Computed values

Compound & Space group & System & expt. & Method & Remark & Calculated lowest direct bandgap [eV] \\
\hline
WMoSeTe3 & P3m1 & +1% biaxial strain in the (0001) plane & - & rSCAN & - & 0.624 \\
hexagonal ZrSiC₂ & No. 186 & - & - & DFT (PBE) & - & 0.711 \\
orthorhombic Ca₂TiSnO₆ & No. 38 & - & - & LDA+U & - & 3.529 \\
chalcopyrite CuGaTe₂ & - & +1.5% [001] uniaxial strain & unstrained CuGaTe2 (chalcopyrite, I-42d): band gap = 1.24 eV & PBE+D3 & doubtful: the gap is so narrow that the bands may be crossed or inverted & 0.096 \\
tetragonal Sc₂AsPO₈ & No. 119 & +3% [100] uniaxial strain & - & hybrid DFT (HSE06) & - & 5.731 \\
trigonal Ge₃N₄ & No. 159 & +2% biaxial (0001) strain at constant perpendicular cell length & - & HSE06@PBE & - & 3.185 \\
rhombohedral NaBiS₂ & No. 166 & - & NaBiS2 (alloy, Fm-3m): band gap = 1.4 eV (nanostructure, optical absorption) & DFT (LDA) & - & 1.472 \\
MgCdZn2S4 & P3m1 & -1.5% uniaxial strain along [0001] & - & PBE0@PBE & - & 3.535 \\
Sr2ZrTiO6 & I4/m & - & - & PBE0 & - & 5.051 \\
BiGaS₃ & - & 2D slab & - & HSE06@PBE & - & 2.662 \\
rutile TiO₂ & No. 136 & biaxially strained by -2.4% in the (100) plane & unstrained TiO2 (rutile, P42/mnm): smallest direct gap = 3.2 eV & r2SCAN0 & - & 4.586 \\
monoclinic Ga₂Al₂PAs₃ & No. 8 & +2% [100] uniaxial strain & - & HSE06@PBE & - & 1.795 \\
Pb3S2Se & P-3m1 & -2% biaxial strain in the (0001) plane & - & hybrid DFT (HSE06) & - & 0.636 \\
rhombohedral AgGaO₂ & No. 166 & lattice parameters set to AgInO₂ values & unstrained AgGaO2 (Pna21): band gap = 2.2 eV (powder) & DFT (r2SCAN) & - & 1.530 \\
cubic Mg₄ZrN₄ & No. 215 & - & - & GW (G0W0@PBE) & - & 3.688 \\
Sc2LuAlO6 & R3 & - & - & hybrid DFT (HSE06) & - & 6.590 \\